Computed values

At the PBEsol ΔSCF, scaled to measurement level, Li10BaLa4Al4SiO20 (space group #8) shows an est. first 4f-to-5d transition energy of Ce(III) in absorption of 3.10 eV.

At the HSE06 level, Cu2GaAlTe4 (space group #82) shows a theoretical smallest valence-to-conduction band separation at the same k-point of 1.66 eV and a theoretical E_g (with SOC) of 1.34 eV. As measured, Cu2GaAlTe4 (alloy, I-42d) has a band gap of 1.45 eV (nanostructure).

According to r²SCAN, In3BO6 (space group #62) has a ΔE_f of -1.99 eV atom⁻¹.

According to HSE06, RhSn10Ge4SbO32 (space group #1) has a theoretical energy gap of 1.96 eV.

According to r²SCAN, HfCoAs(013) surface (space group #62) (no spin) has a vacuum work function of 3.99 eV.

According to r²SCAN, 1T-ZrTe2 (space group P-3m1) has a theoretical density of 5.89 g/cc, an E_hull (compound itself excluded from the hull) of -86 meV atom⁻¹, a cohesive energy E_c of 4.48 eV atom⁻¹ and an electronic DOS g(E_F) of 0.14 per eV per atom. As measured, it has a density of 6.38 g/cm³ and a cohesive energy of 4.58 eV per atom (heats of formation).

According to r²SCAN, Ge4TeSe3 (space group #156) has a theoretical density of 5.18 g/cc, an E_hull (compound itself excluded from the hull) of 17 meV atom⁻¹ and a cohesive energy E_c of 3.34 eV atom⁻¹.

According to r²SCAN, Mg5TeSe3S (space group #4) has an incompressibility of 48 GPa.

At the r²SCAN level, potassium scandium tetrafluoride (KScF4) (space group #63) shows a theoretical density of 2.64 g/cc and a cohesive energy E_c of 5.28 eV atom⁻¹.

At the r²SCAN level, PrO (space group Fm-3m) shows a theoretical density of 7.95 g/cc, an E_hull (compound itself excluded from the hull) of 52 meV atom⁻¹ and an electronic DOS g(E_F) of 0.39 per eV per atom.

According to r²SCAN, Bi14Mo5O36 (space group #5) has an incompressibility of 73 GPa.

At the r²SCAN level, AgGeF5 (space group C2/c) shows a G-modulus of 12 GPa and a Young modulus of 32 GPa.

At the r²SCAN level, Rb3Ti8N12 (space group #10) shows a theoretical energy gap of 0.00 eV.

According to r2SCAN+rVV10, La2SiO4Se (space group #57) has a ΔE_f of -3.39 eV atom⁻¹.

At the r²SCAN level, ScVSi (space group #129) (remark: the magnetic order is undecided) shows a max. atomic moment of 0.22 μB, a μ_0M_s of 0.14 T, an absolute value of the spin polarization at E_F of 27 % and an energetic preference for ferromagnetism over the lowest-lying alternative ordering of 3 meV per magnetic atom.

At the r2SCAN+rVV10 level, KLiBa2(O2)F4 (space group #36) shows a ΔE_f of -3.00 eV atom⁻¹.

According to HSEsol, LaY3Hf2Ta2N10 (space group #1) has a net magnetic moment μ of 0.00 μ_B/atom.

At the r2SCAN+U level, SrLaScTiO6 (space group #7) shows a theoretical energy gap of 3.51 eV.

At the RPBE level, the (111) surface of Ho3Ga5 (space group Cmcm) shows a RPBE ΔE_ads(*H) of -0.42 eV.

According to HSEsol, Mg7Cd8Zn16SnTe32 (space group #111) has a ΔE_f of -0.62 eV atom⁻¹.

According to DD-r2SCANH, B3ON2F (space group #9) has a theoretical energy gap of 8.08 eV.

According to a Pourbaix diagram (r2SCAN, with tabulated energies of ions and oxides), Hf2GeSi3 (space group #59) (pH: 7) has a thermodynamic driving force for aqueous decomposition at pH 7 and a potential of 0 V of 3.75 eV atom⁻¹, a fraction of atoms, not counting oxygen and hydrogen, that pass into solution or the gas phase at pH 7 and a potential of 0 V of 33 % and a Pilling–Bedworth ratio for the O-containing solids formed at pH 7 and 0 V of 1.3.

According to r2SCAN+rVV10, Ca6Ni2Zn3As6 (space group P-62m) has a G-modulus of 30 GPa and a Young modulus of 76 GPa.

At the r²SCAN level, Cs4BaCaH8 (space group #129) shows a net magnetic moment μ of 0.00 μ_B/atom.

At the HSE06 level, AgReN2 (space group #187) shows a theoretical smallest valence-to-conduction band separation at the same k-point of 1.80 eV and a theoretical E_g (with SOC) of 1.12 eV.

At the r²SCAN level, the (210) surface of MgRe2N4 (space group Pbcn) shows a surface energy σ of 2.17 J m-2.

According to r²SCAN, Ti2CN (space group #166) has a G-modulus of 208 GPa and a Young modulus of 501 GPa. Experiment gives Ti2CN (alloy, Fm-3m) a Young's modulus of 430 GPa (sound velocity).

At the r²SCAN level, TiMo2Au (space group #123) (remark: the magnetic order is undecided) shows a net magnetic moment μ of 0.00 μ_B/atom.

At the r2SCAN+U level, Sc2WO6 (space group #13) shows a theoretical density of 6.26 g/cc and an E_hull (compound itself excluded from the hull) of 6 meV atom⁻¹.

At the HSE06 level, SbSe2 (space group C2/m) shows a theoretical energy gap of 1.19 eV.

At the r2SCAN+rVV10 level, SrLu2HfS6 (space group #12) (element: S) shows a formation energy of a surface S vacancy of 4.64 eV.

At the r²SCAN level, NiPd3Si4(011) surface (space group #11) (no spin) shows a surface energy σ of 1.42 J m-2.